Computed values

1. ZrNi$_2$Si$_2$ (I4/mmm), point defect Li$_{Si}$, on 1 of 10 sublattice sites: r²SCAN+rVV10 substitution energy 2.6 eV
2. Sc7TiMo2Al6 (C2): HSE06 (remark: doubtful: the average over energy may be far from the value at the Fermi level itself, and can even change the other way) density of states within about 0.4 eV of the Fermi level 0.330 states/eV per atom
3. Sr$_4$Zn (I4/m), (001) slab, 8.0 Å thick: vdW-DF3-opt1 (remark: doubtful: it includes the strain energy of another functional's geometry) surface energy 0.6 J/m2
4. K$_2$MgH$_4$Cr$_2$O$_{10}$ (P$\bar{1}$), point defect Ta$_{Cr}$, on 1 of 6 sublattice sites: HSE06 substitution energy -1.6 eV
5. FeNi$_5$ (Pmmm), (110) slab, 4.0 Å thick: PBEsol mean distance to the nearest neighbour 2.389 Å, distance between the film's outermost nuclei 2.007 Å, shortest distance between two atoms 2.386 Å
6. Ti2PtPd (Cmmm), Au substituting for Pd, 1 in 8: HSEsol density of states within about 0.4 eV of the Fermi level 0.803 states/eV per atom
7. CrCo$_2$ (Cmcm): PBEsol volume 10 Å³/atom
8. InGaAl2N4 (P3m1), neutral Al-on-Ga antisite (site 1 of 2), 48-atom cell, from the pure elements: PBEsol defect formation energy -1.7 eV
9. Pb$_2$CdSe$_3$ (Immm): PBEsol shear modulus (Hill average) 25.19 GPa, Young's modulus (Hill average) 65.95 GPa, Poisson's ratio (Hill average) 0.309, longitudinal speed of sound in a polycrystal 3.373 km/s, transverse speed of sound in a polycrystal 1.773 km/s, elastic Debye temperature 198.3 K
10. PdSnSe$_4$, point defect Se$_{Sn}$[0] in a sheet, simulation box of 36 atoms: PBEsol electron affinity 5.0 eV
11. AgCd$_2$GaS$_4$ (I$\bar{4}$2m), point defect Hg$_{Cd}$, on 1 of 8 sublattice sites: HSE06 calculated widest gap near the Fermi level 1.961 eV, calculated gap between filled and empty levels 1.961 eV; vs lab value: undoped AgCd2GaS4 (Pmn21): band gap = 2.28 eV (single crystal, 297 K, optical absorption edge)
12. Ba$_7$Au$_2$In$_2$ (C2/m), point defect V$_{Ba}$[0] (site 1 of 3), simulation box of 33 atoms: r²SCAN (remark: doubtful: the average over energy may be far from the value at the Fermi level itself, and can even change the other way) density of states within about 0.4 eV of the Fermi level 0.981 states/eV per atom